Calculated properties

When wurtzite Si0.5Ge0.5 (-1.2% biaxial strain in the (11-20) plane) is calculated with GFN1-xTB (tight binding), the lowest zone-center optical phonon frequency (negative if imaginary) is 58.83 1/cm.
We ran PBEsol on MgPb2S2Se [#156] (on the lattice of Pb2CdS2Se) (remark: without LO-TO splitting) and found that its top zone-centre optical mode is 259 1/cm.
When Ta2NbVO10 [Pm] (+3% uniaxial strain along [100]) is calculated with r2SCAN, the distance from vanadium to the furthest atom in its first coordination sphere is 2.027 Å and the strain averaged over the two transverse directions is -0.512 %.
When AsFeTi [#189] is calculated with PBE, the magnetic moment is 0.43 μ_B/atom.
We ran PET-OMAD-S (machine-learned potential) on ordered TiTa0.5Nb0.5SiGe [#25] (+1% biaxial strain in the (010) plane) and found that its strain energy per atom is 2.864 meV/atom and its average in-plane stress (σxx + σyy)/2 (tensile > 0) is 2.888 GPa.
When TaP (I41md) at ambient pressure is measured, the density is 11.143 g/cm³ (X-ray). When tantalum phosphide [#187] (at 2.5 GPa) is calculated with PBEsol, the a-axis length is 3.268 Å, the lattice parameter c is 3.312 Å, the crystallographic density Dx is 11.49 g/cm^3, the nearest-neighbor distance averaged over all atoms is 2.510 Å and the mean Ta-site bond distance (CN = 6) is 2.510 Å.
As measured, CdS (F-43m) has a highest zone-centre phonon of 246 cm⁻¹ (film, 4.1 nm, 100 K, in situ resonant Raman). When hexagonal cadmium sulphide is calculated with PBE (remark: without LO-TO splitting), the top zone-centre optical mode is 280 1/cm.
We ran PBEsol on ScGaN2 [C2/m] and found that its V/N is 10.4 Å³/atom.
When Ge2Pt3SiTi3 [#119] (+1.5% biaxial strain in the (001) plane) is calculated with PET-OMAD-S (machine-learned potential), the strain energy per atom is 4.419 meV/atom and the average in-plane stress (σxx + σyy)/2 (tensile > 0) is 2.800 GPa.
We ran SevenNet-l3i5 (machine-learned potential) on MgZn7Se8 [Pm] and found that its V/N is 24.1 Å³/atom.
As measured, Bi2Pd (I4/mmm) has a volume of 24.46 Å³/atom (diffraction). We ran MACE-MPA-0 (machine-learned potential) on Bi2Pd [I4/mmm] and found that its V/N is 25.5 Å³/atom.
When rock-salt titanium nitride [#225] is calculated with PBE (remark: without LO-TO splitting), the top zone-centre optical mode is 507 1/cm.
Measurements on unstrained Li2CO3 (C2/c) find an optical gap of 7.5 eV (roughly, between 7.1 and 7.6 eV by the onset's assumed shape, at 295 K, by reflection electron energy loss spectroscopy). When zabuyelite (Li2CO3) [C2/c] (+2.4% biaxial strain in the (001) plane, other dimensions held) is calculated with HSE06@PBE, the theoretical minimum direct energy gap is 7.251 eV.
We ran PBE on spinel MnO4Rh2 and found that its V/N is 11.6 Å³/atom.
When Lu (P63/mmc) is measured, the volume is 29.50 Å³/atom (diffraction). We ran r²SCAN+D3(BJ) on hcp lutetium and found that its V/N is 28.4 Å³/atom.
When Hf3N8Si3 [#6] is calculated with MACE-MPA-0+D3(BJ) (machine-learned potential), the heat of formation is -1.29 eV/atom.